Calculated properties

MnRbTe$_{2}$ (I-4m2, tetragonal), -1.5% biaxial strain in the (001) plane / DFT-PBEsol / atomic volume: 33.0 A^3/atom
barium dititanate (BaTi$_{2}$O$_{5}$) (C2, monoclinic), -2.4% biaxial strain in the (100) plane / DFT-PBEsol / atomic volume: 12.2 A^3/atom [measured: unstrained BaTi2O5 (C2): volume 12.70 Å³/atom (293 K, diffraction)]
HfAsI (P3m1, trigonal), -2% biaxial strain in the (0001) plane / PET-OMAD-S+D3(BJ) (machine-learned potential) / atomic volume: 24.7 A^3/atom
ReTeMoO$_{9}$ (Amm2, orthorhombic) / DFT-PBE / atomic volume: 15.8 A^3/atom
Zr2Rh (I4/mcm) / DFT-PBEsol / atomic volume: 19.2 A^3/atom
Tl$_{3}$ScC$_{3}$ (P6$_{3}$/mmc, hexagonal) / DFT-PBE / atomic volume: 17.6 A^3/atom
TaTiC2 (P4/mmm) / DFT-PBEsol / atomic volume: 10.5 A^3/atom
Ni$_{9}$Fe$_{2}$Mn (P-3m1, trigonal) / MEAM (force field) / atomic volume: 11.3 A^3/atom
SnTiSi$_{2}$O$_{8}$ (P3, trigonal), at 4 GPa / DFT-r2SCAN / atomic volume: 17.1 A^3/atom
AlNbHfC (P6$_{3}$mc, hexagonal) / DFT-PBE / atomic volume: 15.6 A^3/atom
GeSi$_{2}$O$_{6}$ (C2, monoclinic), +3% uniaxial strain along [100] / DFT-PBE / atomic volume: 13.9 A^3/atom
SnCdO$_{2}$ (P4mm, tetragonal), at 4.5 GPa / PBE+D3(BJ) / atomic volume: 15.2 A^3/atom